Computed values

r²SCAN run on ZnV2O4 [R3m, rhombohedral] finished: maximum local spin moment = 1.643 Bohr magnetons [measured: ZnV2O4 (phase not stated): ordered moment = 0.8 μB (for V, 4.2 K)]
r2SCAN+rVV10 run on Sr2PbO4-type manganese orthogermanate (0 1 0), 9.3 Å slab (remark: not the ground state; doubtful: the result may have an error that comes from the set-up or the analysis) finished: maximum local spin moment = 4.317 Bohr magnetons
HSE12 run on Ba2FeNbO6 (BFN) [P4/mmm, tetragonal], Hf_Nb, substitution level 1/4 (remark: not the ground state) finished: maximum local spin moment = 4.164 Bohr magnetons
TASK run on Cs3K2AgSb2 [R-3m, rhombohedral], Cd_Ag, substitution level 1/4 finished: maximum local spin moment = 0.110 Bohr magnetons
GGA-PBEsol run on RbCdZrF7 [Cmcm, orthorhombic], Bi_Cd, substitution level 1/4 (remark: doubtful: two programs disagree under PBEsol) finished: maximum local spin moment = 0.232 Bohr magnetons
r²SCAN run on wolframite-type magnesium molybdate, Si_O (next to 1 Mg and 2 Mo), substitution level 1/16 (remark: doubtful: two programs disagree under PBEsol) finished: maximum local spin moment = 0.446 Bohr magnetons
r²SCAN run on RuI3 (ruthenium(III) iodide), atomically thin sheet finished: maximum local spin moment = 0.690 Bohr magnetons
GGA-PBEsol run on Sr5S4Se [C2/m, monoclinic], As_S (site 2 of 2), substitution level 1/12 (remark: doubtful: two programs disagree under PBEsol) finished: maximum local spin moment = 0.526 Bohr magnetons
HSE run on Cs4CrTe4 [I-42m, tetragonal] finished: maximum local spin moment = 3.008 Bohr magnetons
HSE run on cubic perovskite SrFeO3 [Pm-3m] finished: maximum local spin moment = 3.629 Bohr magnetons [measured: ordered moment = 2.96 μB (for Fe, at 2 K, by neutron diffraction, on a single crystal)]
r2SCAN+rVV10 run on FrRbMnF6 (1 1 0) [F-43m, cubic], 6.3 Å slab finished: maximum local spin moment = 2.558 Bohr magnetons
DFT-LDA run on Ga2V2O7 (0 1 0) [C2/m, monoclinic], 12.8 Å slab finished: maximum local spin moment = 0.922 Bohr magnetons
HSE run on Na2Te3Mo3O16 [C2], neutral O vacancy (site 6 of 8), 24-atom cell (remark: doubtful: the result may have an error that comes from the set-up or the analysis) finished: maximum local spin moment = 0.509 Bohr magnetons
GGA-PBEsol run on Ti5NbZn6 (0 0 1) [Immm, orthorhombic], 5.9 Å slab (remark: doubtful) finished: maximum local spin moment = 0.431 Bohr magnetons
HSE run on KAgCO3 (potassium silver carbonate) [Pcca, orthorhombic], neutral V_C, 24 atoms/cell (remark: doubtful: the result may have an error that comes from the set-up or the analysis) finished: maximum local spin moment = 0.775 Bohr magnetons
r²SCAN run on GdCu4Ga [F-43m, cubic] finished: maximum local spin moment = 6.801 Bohr magnetons
r²SCAN run on Rb2CaThSe4 [P2/m], neutral Th vacancy, 32-atom cell (remark: doubtful) finished: maximum local spin moment = 0.712 Bohr magnetons
HSEsol run on cesium silver iron chloride double perovskite (remark: not the ground state) finished: maximum local spin moment = 4.089 Bohr magnetons [measured: ordered moment = 3.5 μB (for Fe, 1.5 K, neutron powder diffraction)]
HSE12 run on PbFCl-type NdSF (1 0 0), 3.9 Å slab finished: maximum local spin moment = 2.923 Bohr magnetons
MVS run on MgVO3 [Cmcm, orthorhombic] finished: maximum local spin moment = 1.017 Bohr magnetons
BEEF-vdW run on FeAlO4 [I41md] (remark: not the ground state) finished: maximum local spin moment = 2.059 Bohr magnetons
rVV10 run on VS2N3Br2 [P-1, triclinic], neutral Vac_S (site 1 of 2), 32 atoms/cell (remark: doubtful: differences from other cells or methods may come from unequal k-meshes, smearings or other settings) finished: maximum local spin moment = 1.015 Bohr magnetons
GGA-PBEsol run on Cd26FeS27 [Fm-3m, cubic] (remark: doubtful: the moment doesn't fit the electron count, so bands are partly filled on this k-mesh) finished: maximum local spin moment = 3.615 Bohr magnetons
PBEsol+D3 run on Mg2SeTe [R-3m, rhombohedral], neutral Mg_i, 52 atoms/cell finished: maximum local spin moment = 0.000 Bohr magnetons
SCAN+rVV10 run on MnPtSe3S [Pm, monoclinic] (remark: doubtful: the cell isn't fully relaxed) finished: maximum local spin moment = 3.312 Bohr magnetons, energy relative to the composition-weighted average of MnPtSe4 and MnPtS4 in their P2/m forms = 6.436 meV atom⁻¹
HSE run on PdRuF6 [R-3, rhombohedral] finished: maximum local spin moment = 1.609 Bohr magnetons
MS-B86bl run on Cu3O2F2 [P21/c, monoclinic] finished: maximum local spin moment = 0.693 Bohr magnetons
r2SCAN+rVV10 run on BaCoP2O7 [P-1, triclinic] finished: maximum local spin moment = 2.632 Bohr magnetons
r2SCAN+rVV10 run on MgMnCr4Se8 [I-4m2, tetragonal] finished: maximum local spin moment = 4.356 Bohr magnetons
r²SCAN run on Cs2KCuF6 [Fm-3m] finished: maximum local spin moment = 1.227 Bohr magnetons
r²SCAN run on BaReF6 (11-20) [R-3m, rhombohedral], 11.2 Å slab finished: maximum local spin moment = 1.762 Bohr magnetons
GGA-PBEsol run on SrV2MoO8 [C2/m, monoclinic] finished: maximum local spin moment = 1.099 Bohr magnetons